Simulation summary

1. NbSiSb [P4/nmm], (001) surface, sites: 1: RPA, on RPBE's structures RPA adsorption energy of H 0.24 eV, RPA adsorption energy of CO -0.11 eV, adsorption energy difference (H minus CO) in the random phase approximation 0.35 eV
2. LiSi2BO6 [C2]: r2SCAN average volume per atom 11 Å³/atom [measured: LiSi2BO6 (P21): volume 11.12 Å³/atom (diffraction)]
3. TlGaO2 [R-3m, rhombohedral]: r2SCAN modulus of rigidity 44 GPa, elastic modulus 119 GPa
4. Ca5ScS6 [P-3m1, trigonal]: r2SCAN surface energy of the most stable facet and termination 0.51 J m⁻², work function Φ for the most stable facet and termination 2.21 eV